Computed values

Calculations on N on Se's site in Ag3NbSe2S2 (Cmm2) with r²SCAN+rVV10 with HSE06 band edges (remark: further charges may be stable) yield a number of singly occupied orbitals in the 0 charge state of 1 and a number of singly occupied orbitals in the -1 charge state of 0.00.
With r²SCAN+rVV10, we obtain for C10H14CuIS2 (C2/m, monoclinic) a single-layer ionization energy (IE) of 4.36 eV, an electron affinity of an isolated layer of 2.23 eV, a layer thickness between outermost atomic planes of 8.04 Å, a stacking period per layer in the parent crystal of 6.98 Å and a shortest interatomic distance between layers of 2.11 Å.
Calculations on the alpha-AgF2(001) surface (top layer F, then Ag) with DFT-r2SCAN yield a sphere-integrated magnetic moment of the topmost silver atoms of 0.46 μ_B.
Calculations on F on O's site in Zr3GeO8 (I-42m) (site 8i at 0.21 0.21 0.41) with DFT-HSE06 (remark: further charges may be stable) yield a transition level ε(+/-) measured from the VBM of 4.55 eV and a transition level ε(+/-) measured down from the CBM of 1.17 eV.
Calculations on the (110) surface of YbPo (Fm-3m) (ending in YbPo over YbPo) with r²SCAN+rVV10 yield a surface formation energy of 0.82 J/m².
Calculations on a vacant Zn site in C10H10N2S6Zn (C2/c, monoclinic) with r²SCAN+rVV10 with HSE06 band edges (remark: further charges may be stable) yield a transition level ε(0/-) measured from the VBM of 2.82 eV, a transition level ε(0/-) measured down from the CBM of 0.48 eV, a transition level ε(-/2-) measured from the VBM of 3.04 eV and a transition level ε(-/2-) measured down from the CBM of 0.26 eV.
With r²SCAN with HSE06 band edges, we obtain for a vacant Ba site in BaGe2P2 (P42mc, tetragonal) (under growth conditions most conducive to the defect, on the 2a site at (0, 0, 0)) a formation energy (charge 0, Fermi level at VBM) of 1.93 eV, a formation energy (charge -1, Fermi level at VBM) of 1.95 eV and a formation energy (charge -2, Fermi level at VBM) of 2.00 eV.
With r²SCAN+U, we obtain for the KBaFeO3(001) surface (Cmce, orthorhombic) (top layer O, then Ba) a surface formation energy of 0.63 J/m².
With r²SCAN+U, we obtain for Co4B6O13 (I-43m, cubic) an average volume per atom of 9.1 Å^3/atom. Experiment gives Co4B6O13 (I-43m) a volume of 9.11 Å³/atom (diffraction).
With DFT-r2SCAN, we obtain for the CuBC4N4(110) surface (P-43m, cubic) (top layer N, then C) a Δz of surface N (positive away from the slab center) of -0.13 Å.
Calculations on the Tm2MgGe2(100) surface (P4/mbm, tetragonal) (top layer a half layer of Mg, then Ge) with DFT-r2SCAN yield a directionally averaged tensile surface stress of 0.8 N/m.
With DFT-r2SCAN, we obtain for the (100) surface of Ba4Hf3TiO12 (Amm2) (ending in BaO over TiO2 and, on the other side, ending in HfO2 over BaO, HfO2, BaO and HfO2) an averaged surface energy E_surf of 1.16 J/m², an occupied surface-state energy relative to the VBM of 0.80 eV and a mean surface stress (fxx + fyy)/2 (tension positive) of 2.0 N/m.
Calculations on the (201) surface of La2MgNi2 (P4/mbm) (ending in Ni over La) with DFT-r2SCAN yield a surface formation energy of 0.92 J/m².
With r²SCAN+rVV10, we obtain for the NaCl-type CsH(111) surface (top layer a half layer of Cs, then H) a Δz of surface Cs (positive away from the slab center) of -0.32 Å.
With DFT-r2SCAN, we obtain for the (010) surface of Ru2PdGa3 (Cmmm) (ending in Ga over Ru) a directionally averaged tensile surface stress of 3.8 N/m.
With DFT-r2SCAN, we obtain for the (21-30) surface of 4H-ZnS (P63mc) (ending in half a plane of Zn2S2 over ZnS, from the bulk band edges) an electron affinity of 3.56 eV. Experiment gives ZnS (zincblende, F-43m) an electron affinity of 3.9 eV.
With r²SCAN+rVV10, we obtain for the Ba2Pt(10-110) surface (R-3m, rhombohedral) (top layer Ba, then Pt) a directionally averaged tensile surface stress of 0.2 N/m.
With DFT-r2SCAN, we obtain for a neutral vacant Pt site in PtIn2 (Fm-3m, cubic) (Pt-rich limit) a defect formation energy without geometry optimisation of 2.21 eV and a change in net magnetisation of 0.0 μ_B.
Calculations on substitutional Li on the Mg site in ordered Mg0.5Cd0.5Te (Cm, monoclinic) (crystallographic site 2a located at 0.25, 0, 0.75) with DFT-HSE06 (remark: further charges may be stable) yield a transition level ε(+/-) measured from the VBM of 0.13 eV and a transition level ε(+/-) measured down from the CBM of 2.26 eV.
With r²SCAN+rVV10 with HSE06 band edges, we obtain for substitutional Hf on the La site in LaPS4 (I41/acd, tetragonal) (under growth conditions most conducive to the defect, on the 8a site at (0, 0.25, 0.38)) (remark: further charges may be stable) a formation energy (charge +1, Fermi level at VBM) of -0.62 eV, a formation energy (charge 0, Fermi level at VBM) of 2.01 eV and a formation energy (charge -1, Fermi level at VBM) of 4.47 eV.
With r²SCAN with HSE06 band edges, we obtain for substitutional F on the O site in zircon-type TbPO4 (remark: 4f levels left out) a transition level ε(+/-) measured from the VBM of 4.74 eV and a transition level ε(+/-) measured down from the CBM of 3.14 eV.
With r²SCAN+rVV10, we obtain for Ni5AlTe2 (I4/mmm, tetragonal) a relaxation strain of the exfoliated layer of -1.1 %, a stacking period per layer in the parent crystal of 9.77 Å and a shortest interatomic distance between layers of 3.97 Å.
Calculations on Cd on Ba's site in Ba3CdTa2O9 (P-3m1) (site 1a at 0 0 0, in the growth that favours it most) with r²SCAN with HSE06 band edges yield a formation energy with the Fermi level at midgap of 0.99 eV.
Calculations on the TaRu3(0001) surface (R-3m, rhombohedral) (top layer 3 Ru, then Ta) with DFT-r2SCAN yield a directionally averaged tensile surface stress of 3.8 N/m.